## rock-salt indium mononitride, biaxially strained by +2.4% in the (001) plane
GFN1-xTB (tight binding) results
remark: without LO-TO splitting
highest zone-center phonon: 284 cm-1
experiment: InN (F-43m): highest zone-centre phonon = 457 cm⁻¹ (film, Raman scattering)

## NbHfBa2O6 (#123)
PBEsol results
density: 7.679 g/cm³
mean distance to the nearest neighbour: 2.214 Å
lattice constant a: 4.108 Å
lattice constant c: 8.227 Å
mean distance from the Ba site to its 12 nearest neighbours: 2.906 Å

## molybdenum(IV) telluride (#205)
PBEsol results
volume: 24.5 Å³/atom
experiment: MoTe2 (P63/mmc): volume = 24.96 Å³/atom (diffraction)

## Ru3IrO8 (Cmmm), +1% biaxial strain in the (010) plane
WC results
calculated band gap: 0.00 eV

## rock-salt sodium fluoride (#225), +1% uniaxial deformation along [110]
PBE0@PBE results
calculated band gap: 8.98 eV
experiment: unstrained NaF (Fm-3m): band gap = 11.5 eV

## AlNi2Sb (#99), biaxially strained by +1.5% in the (100) plane
MACE-MPA-0 (machine-learned potential) results
energy relative to the unstrained cell: 1.450 meV/atom
mean in-plane stress, positive in tension: 0.983 GPa

## CoNi3Sn4 (P2/m)
LDA results
remark: doubtful: it includes the strain energy of another functional's geometry
formation energy: -0.25 eV/atom

## ZrHfN2 (#59)
PBE results
volume: 11.9 Å³/atom

## AlCl3, sheet, -1% biaxial strain in its plane
r2SCAN results
mean distance to the nearest neighbour: 2.316 Å
height between the outermost atoms: 2.659 Å
shortest distance from Cl to its first shell of neighbours: 2.316 Å
longest distance from Cl to its first shell of neighbours: 2.316 Å

## VMo2WS8 (#156)
PBE+D3(BJ) results
lattice constant a: 3.149 Å
lattice constant c: 23.89 Å
density: 5.529 g/cm³
mean distance to the nearest neighbour: 2.388 Å
shortest distance from V to its first shell of neighbours: 2.347 Å
longest distance from V to its first shell of neighbours: 2.348 Å

## h-BN (P63/mmc), -2% uniaxial strain along [1-100]
rev-vdW-DF2 results
energy relative to the unstrained cell: 9.736 meV/atom
uniaxial stress, positive in tension: -17.31 GPa

## alpha-elemental tin (#227)
PBE results
density of states within about 0.2 eV of the Fermi level: 0.060 states/eV per atom